Crystal & Space group & Case & Theory & Remark & Formation energy [eV per atom] & experiment \\
\hline
Mn$_{3}$Al$_{3}$SiGe$_{2}$ & Aem2, #39 & - & MACE-MPA-0 (machine-learned potential) & - & -0.2 & - \\
AsGaO$_{2}$S & P4mm, #99 & - & MS1 & - & -1.0 & - \\
CrNi5 & Cmmm & - & PET-OMat-S (machine-learned potential) & - & 0.0 & - \\
La2Fe4AsPN2 & Amm2 & spins ferromagnetic & vdW-DF2 & - & -0.7 & - \\
InPbIO$_{6}$ & P312, #149 & - & MACE-MPA-0 (machine-learned potential) & - & -1.1 & - \\
MnCoB2 & Pmc21 & - & AM05 & doubtful: it includes the strain energy of another functional's geometry & -0.5 & - \\
Cu$_{2}$SnS$_{2}$Te & Imm2, #44 & - & DFT (PBEsol) & - & -0.3 & - \\
Cr$_{3}$Cu & P6$_{3}$/mmc, #194 & - & DFT (r2SCAN) & doubtful: it includes the strain energy of another functional's geometry & 0.5 & - \\
Zr2BP & Cmcm & - & DFT (r2SCAN) & - & -1.0 & - \\
La$_{2}$YBiSb & Pmc2$_{1}$, #26 & - & AM05 & doubtful: it includes the strain energy of another functional's geometry & -0.9 & - \\
CsHF$_{2}$ & P6$_{3}$/mmc, #194 & - & hybrid DFT (HSE06) & - & -2.3 & CsHF2 (I4/mcm): formation enthalpy = -923.9 kJ/mol (298.15 K, evaluated thermochemical table) \\
Ga$_{7}$AlSe$_{8}$ & P3m1, #156 & - & DFT (LDA) & doubtful: it includes the strain energy of another functional's geometry & -0.6 & - \\